TiGe (titanium germanide) (F-43m, No. 216) by HSEsol (remark: doubtful: the step to a band edge, which was taken from another method's bands, may not hold here) → calculated smallest direct gap 0.800 eV
Pb2HfSnO6 (Fm-3m) by LDA → calculated smallest direct gap 2.384 eV
Pb4SSeTe2 (R3m, No. 160), biaxially strained by +3% in the (0001) plane, cell otherwise fixed by LDA → calculated smallest direct gap 0.463 eV
GeSi2N4 (P21/m, No. 11), biaxially strained by +1% in the (100) plane, cell otherwise fixed by PBE0@PBE → calculated smallest direct gap 5.664 eV
ScGe2SbS5 (P3m1) by LDA → calculated smallest direct gap 0.838 eV
SiO2 (P6222), at 6 GPa by HSEsol → calculated smallest direct gap 7.488 eV; vs experiment: SiO2 (P42/mnm) at ambient pressure: optical gap 8.75 eV (single crystal, 290 K, optical absorption threshold)
In2BAlN4 (I-4, No. 82) by PBEsol+D3 → calculated smallest direct gap 1.638 eV
calcium nitride bromide (R-3m, No. 166) by HSE06@PBE → calculated smallest direct gap 3.751 eV
altaite (lead(II) telluride), (111) in-plane biaxial strain of +2.4% by HSE → calculated smallest direct gap 0.978 eV; vs experiment: unstrained PbTe (rocksalt, Fm-3m): smallest direct gap 0.32 eV (300 K)
cubic perovskite STO, (001) in-plane biaxial strain of +3% by r2SCAN+D3(BJ) → calculated smallest direct gap 2.504 eV; vs experiment: unstrained SrTiO3 (cubic perovskite, Pm-3m): smallest direct gap 3.77 eV (single crystal, 300 K, spectroscopic ellipsometry)
tin(IV) selenide, 2D slab by GGA-PBE → calculated smallest direct gap 1.194 eV
Rb4Pd3Ni3S8 (C2), +2% biaxial strain in the (001) plane, other dimensions held by GGA-PBE → calculated smallest direct gap 0.978 eV